First-principles data

Ga₂SeS (space group R3m) by PET-OMat-S+D3(BJ) (machine-learned potential) → volume 23.0 Å³/atom
Rh (space group Fd3̄m) by DFT-PBE → volume 15.1 Å³/atom; vs measured: Rh (Fm-3m): volume 13.75 Å³/atom (diffraction)
WMo₃S₈ (space group Imm2), (010) in-plane biaxial strain of +0.5% by PET-OMat-S+D3(BJ) (machine-learned potential) → volume 17.7 Å³/atom
NiCu2Al (space group F-43m), at 1.5 GPa by DFT-PBEsol → volume 11.5 Å³/atom
TiTaSiGe (space group Cm) by PET-OMAD-S (machine-learned potential) → volume 15.6 Å³/atom
Au₂PdIn (space group P4/mmm) by DFT (LDA) → volume 16.7 Å³/atom
PbSi₅C₃Ge₃ (space group P3m1), uniaxial [11̄00] strain of +0.75% by DFT-PBEsol → volume 16.9 Å³/atom
In3GaN4 (space group Cm), -1.2% biaxial strain in the (001) plane by CHGNet 0.3.0 (machine-learned potential) → volume 14.8 Å³/atom